Simulation summary

crystal; space group; system; expt.; method; remark; result
Zn2Cd2SSe3; No. 156; -; -; PBEsol; -; wavenumber of the lowest-lying optical phonon at the Brillouin zone centre (negative if imaginary) 28.51 cm-1
Ga2Ag2Y; No. 139; in the unit cell of YAg2Al2; -; v2-sregTM; -; computed VBM–CBM gap 0.00 eV
Hg4Mg3Se7; No. 160; ordering with R3m symmetry, 14% of pairs unlike; -; B3LYP+SOC; -; computed minimum direct band gap 0.621 eV
NbCrO3; No. 167; -; -; r2SCAN; -; enthalpy of formation -2.26 eV/atom
CdBaAsF; No. 129; -0.75% axial strain in the [001] direction; -; PBEsol; -; conduction-band effective mass 0.24 mₑ
Sn2Ba4Sb5; No. 10; -; -; AM05; -; density of states N(E) averaged over approximately E_F ± 0.4 eV 0.440 states/eV per atom
OsNa2Cl6; No. 148; -1.5% (0001) biaxial strain; -; PBEsol+SOC; -; net magnetization 0.16 μ_B/atom
stibnite antimony trisulfide; -; -0.75% (100) biaxial strain; -; r2SCAN+D3(BJ); -; "maximum distance from S to its first-shell neighbors 2.664 angstrom; out-of-plane strain ε_⊥ for the (100) orientation 0.656 %"
Ti5Mo4; P-3m1; -; -; HSE06; -; computed VBM–CBM gap 0.00 eV
Al8Ni2Nb; No. 71; (100)-plane biaxial strain: +4.5%, cell clamped out of plane; -; PBEsol; -; "strain energy E_s 44.73 meV/atom; direction-averaged in-plane stress σ_ip (positive for tension) 9.804 GPa"
Sb4SSe5; C2/m; -1.2% biaxial strain in the (001) plane; -; MS1; -; density of states N(E) averaged over approximately E_F ± 0.2 eV 0.145 states/eV per atom
W; Pm-3n; +2% uniaxial strain along [111], other dimensions held; -; r2SCAN; doubtful: the average over energy may be far from the value at the Fermi level itself, and can even change the other way; density of states N(E) averaged over approximately E_F ± 0.2 eV 0.325 states/eV per atom
OsBaGeO6; No. 149; +2.4% [1-100]/[11-20] shear strain; -; SCAN0; -; computed minimum direct band gap 2.680 eV
Ag6AuPtSc4; No. 107; -; -; r2SCAN+rVV10+SOC; -; volume 18.0 Å3/atom
Zr8Mo; I4/mmm; -; -; MACE-MPA-0 (machine-learned potential); -; volume 22.5 Å3/atom
C8H7SbTe2; No. 4; -1% (001) biaxial strain; -; rVV10; -; "strain energy E_s 0.360 meV/atom; direction-averaged in-plane stress σ_ip (positive for tension) -0.408 GPa"
Ta2InScO8; No. 3; -; -; PBEsol; -; volume 11.9 Å3/atom
Hf2CBi; P63/mmc; -; -; TPSS; -; volume 18.1 Å3/atom
ZnGe2O5; No. 2; -; -; r2SCAN; -; "density 5.780 g/cm³; average nearest-neighbor distance ⟨d_NN⟩ 1.816 angstrom; lattice constant a 5.137 angstrom; unit cell dimension b 5.447 angstrom; unit cell dimension c 6.874 angstrom; mean distance d_avg of the 8 nearest atoms from the Zn site 2.392 angstrom"
AlHgCsCl6; No. 149; -; -; SCAN; -; computed VBM–CBM gap 3.25 eV
CaBa3Ge2O8; No. 164; -; -; rigid-ion Morse (force field); without LO-TO splitting; top zone-centre optical mode 911 cm-1
silver tricyanomethanide (AgC4N3); No. 46; -; -; LDA; doubtful: it includes the strain energy of another functional's geometry; enthalpy of formation 0.51 eV/atom
ilmenite-type calcium stannate; -; (0001)-plane biaxial strain: -4.5%, cell clamped out of plane; -; PBEsol+D3(BJ); doubtful; direction-averaged hole mass m_h (harmonic mean) 2.304 mₑ
Rh3NdB; No. 221; -; a = 4.206 Å (cubic perovskite, powder XRD); PBEsol; -; "density 10.52 g/cm³; average nearest-neighbor distance ⟨d_NN⟩ 2.265 angstrom; lattice constant a 4.183 angstrom; mean distance d_avg of the 12 nearest atoms from the Nd site 2.958 angstrom"
Ba2ZnAsSb; Cmc21; -; -; HSE06; -; "density 5.149 g/cm³; average nearest-neighbor distance ⟨d_NN⟩ 2.852 angstrom; lattice constant a 4.567 angstrom; unit cell dimension b 19.67 angstrom; unit cell dimension c 7.708 angstrom; avg. 1NN shell distance (Ba site) 3.659 angstrom"
FeRh8; No. 139; -; -; SevenNet-l3i5 (machine-learned potential); without LO-TO splitting; top zone-centre optical mode 200 cm-1
In3NP2; No. 156; -1.6% (0001) biaxial strain; -; HSE06; -; computed VBM–CBM gap 0.00 eV
HfSb; P63/mmc; -; -; r2SCAN; -; enthalpy of formation -0.54 eV/atom
SrB2S4; No. 66; -; -; BEEF-vdW; -; computed VBM–CBM gap 2.59 eV
Nb6C3N; No. 146; -; -; r2SCAN-L; doubtful: it includes the strain energy of another functional's geometry; enthalpy of formation -0.75 eV/atom
Al4CdAs2P2S; No. 6; -1.5% (001) biaxial strain; -; MACE-MPA-0 (machine-learned potential); -; "strain energy E_s 5.044 meV/atom; direction-averaged in-plane stress σ_ip (positive for tension) -2.412 GPa"
Nb2KCsO6; No. 38; -; -; SevenNet-l3i5 (machine-learned potential); -; enthalpy of formation -2.34 eV/atom